Simulation summary

When Ni2Si (Pnma) is measured, the work function is 4.79 eV (polycrystal). Within optB88-vdW//rev-vdW-DF2, a (1 1 0) slab of orthorhombic dinickel silicide (Pnma) (outer planes as cut: Ni/Si/Si/Ni at depths of 0.0/0.1/0.4/0.5 Å, axes: 5.0 × 3.7 × 7.0 Å) (remark: not checked against measurements) is found to have a work function φ of 5.00 eV.
Within r2SCAN, a (1 0 0) slab of cubic cobalt disilicide (Fm-3m) (fluorite-type structure, 15.9 Å slab, relaxed in the 1×1 cell, cut between atomic planes 1.33 Å apart, with Co outermost on one side and Si on the other) (remark: r2SCAN probably overstates the clean faces' magnetism) is found to have a work function φ (on the side cut with Co outermost) of 3.81 eV and a work function φ (on the side cut with Si outermost) of 4.78 eV.
The crystal surface cut parallel to the (4 3 -1) plane of cubic molybdenum (Im-3m) (off-cut from (110), not reconstructed) was studied in r²SCAN+rVV10 on rescaled PBEsol geometries (remark: not checked against measurements), where its work function φ equals 4.43 eV.
Experimentally, the (111) surface of Rh (Fm-3m) has a work function of 5.4 eV (fcc, (111) face). Within optB88-vdW//rev-vdW-DF2, a (1 1 1) slab of cubic rhodium (Fm-3m) (remark: not checked against measurements) is found to have a work function φ of 5.43 eV.
A (1 0 1) slab of orthorhombic rhodium silicide (Pnma) (outer planes as cut: Si/Si/Si/Si at depths of 0.0/0.5/1.6/2.0 Å, axes: 5.6 × 3.1 × 6.4 Å) was studied in optB88-vdW//rev-vdW-DF2 (remark: not checked against measurements; the surface reconstructs far from this termination), where its work function φ equals 4.93 eV.
A (1 0 1) slab of tetragonal pentamolybdenum trisilicide (I4/mcm) (outer planes as cut: Si/Mo/Mo/Si at depths of 0.0/0.4/1.1/1.5 Å, axes: 9.7 × 9.7 × 4.9 Å) was studied in r²SCAN+rVV10//rev-vdW-DF2 (remark: not checked against measurements), where its work function φ equals 4.43 eV.
Within rev-vdW-DF2, a (1 3 0) slab of orthorhombic scandium monosilicide (Cmcm) (outer planes as cut: Sc/Sc/Si/Si at depths of 0.0/0.4/0.8/2.1 Å, axes: 4.0 × 9.9 × 3.7 Å) (remark: not checked against measurements) is found to have a work function φ of 3.59 eV.
Within PBEsol, Cu(111) under 1.5% of biaxial compression is found to have a work function φ of 4.97 eV.
Measurements on ZrAl3 (phase not stated) find a work function of 3.31 eV (1400 K, approximate). A (0 0 1) slab of tetragonal zirconium trialuminide (I4/mmm) (outer planes as cut: Al/Zr/Al2/Zr at depths of 0.0/0.1/2.2/4.2 Å, axes: 4.0 × 4.0 × 17.3 Å) was studied in optB88-vdW//rev-vdW-DF2 (remark: not checked against measurements), where its work function φ equals 4.26 eV.
The crystal surface cut parallel to the (9 -1 1) plane of cubic lead (Fm-3m) (off-cut from (100), not reconstructed) was studied in LDA on rescaled PBEsol geometries (remark: not checked against measurements), where its work function φ equals 4.08 eV.
Measurements on the (110) surface of NiAl (Pm-3m) find a work function of 4.81 eV (CsCl structure (B2), (110) face, photoemission low-energy cutoff). Within LDA on rescaled PBEsol geometries, a (1 1 0) slab of cubic nickel monoaluminide (Pm-3m) (reconstruction not included) (remark: not checked against measurements) is found to have a work function φ of 4.99 eV.
Within PBEsol, a (5 5 3) slab of nickel disilicide (fluorite structure, unreconstructed, terrace ending in a whole Si-Ni-Si layer, vicinal to (111), second lowest-energy edge termination in PBEsol at midway chemical potentials, whose least coordinated atom is Ni with 4 neighbours, with 1 fewer Si atom per period than the crystal and its terraces would have) (remark: not checked against measurements) is found to have a work function φ of 4.68 eV.
Experiment gives NiSi (Pnma) a work function of 4.84 eV (approximate value). Within rev-vdW-DF2, a (1 1 1) slab of orthorhombic nickel monosilicide (Pnma) (outer planes as cut: Si/Si/Ni/Si at depths of 0.0/0.1/0.2/0.4 Å, axes: 5.2 × 3.4 × 5.6 Å) (remark: not checked against measurements) is found to have a work function φ of 4.97 eV.
Hf (0001) was studied in PBEsol, where its work function φ equals 4.44 eV.
Within RPBE, Ir-doped W(110) with 0.25 ML Ir substituted in the surface layer (remark: the added element's arrangement is assumed) is found to have a work function φ of 4.62 eV.
The crystal surface cut parallel to the (3 2 -1) plane of tungsten disilicide (C11b structure, unreconstructed, vicinal to (110), lowest-energy edge termination in PBEsol at midway chemical potentials, whose least coordinated atom is Si with 5 neighbours, stoichiometric) was studied in PBEsol (remark: not checked against measurements), where its work function φ equals 4.52 eV.
In experiments on PtSi (Pnma), the work function is 5.4 eV (300 K). A (1 1 1) slab of orthorhombic platinum silicide (Pnma) (outer planes as cut: Pt/Si/Pt/Si2 at depths of 0.0/0.8/1.1/1.2 Å, axes: 5.7 × 3.6 × 6.0 Å) was studied in optB88-vdW//rev-vdW-DF2 (remark: not checked against measurements), where its work function φ equals 5.24 eV.
A (1 1 0) slab of tetragonal titanium trialuminide (I4/mmm) (outer planes as cut: AlTi/Al2/AlTi/Al2 at depths of 0.0/1.4/2.7/4.1 Å, axes: 3.8 × 3.8 × 8.6 Å) was studied in optB88-vdW//rev-vdW-DF2 (remark: not checked against measurements), where its work function φ equals 4.31 eV.
Experiment gives TaN (phase not stated) a work function of 4.3 eV (film, approximate, gate metal). Within r2SCAN, a (11-20) slab of hexagonal tantalum nitride (P-6m2) (WC-type structure, 16.1 Å slab, relaxed in the 1×1 cell, cut between atomic planes 1.47 Å apart, with Ta and N outermost on both sides) (remark: r2SCAN probably overstates the clean faces' magnetism) is found to have a work function φ of 4.26 eV.
Zn-doped Al(111) with 0.25 ML Zn substituted in the surface layer was studied in RPBE (remark: the added element's arrangement is assumed), where its work function φ equals 3.88 eV.
The (110) surface of RuAl (Pm-3m) (unreconstructed) was studied in RPBE on rescaled PBEsol geometries (remark: not checked against measurements), where its work function φ equals 4.58 eV.
Within rev-vdW-DF2, a (1 0 0) slab of orthorhombic Rh2Si (Pnma) (outer planes as cut: Rh/Rh/Rh/Rh at depths of 0.0/0.7/1.0/1.7 Å, axes: 5.5 × 3.9 × 7.4 Å) (remark: not checked against measurements) is found to have a work function φ of 4.65 eV.
Within r²SCAN+rVV10, Sn-doped Ru(0001) with 0.25 ML Sn substituted in the surface layer (remark: the slab's magnetism may be an artefact; the added element's arrangement is assumed) is found to have a work function φ of 4.70 eV.
W-doped Ir(111) with 0.25 ML W substituted in the surface layer was studied in r²SCAN+rVV10 (remark: the program warned about an electronic state; the added element's arrangement is assumed), where its work function φ equals 5.56 eV.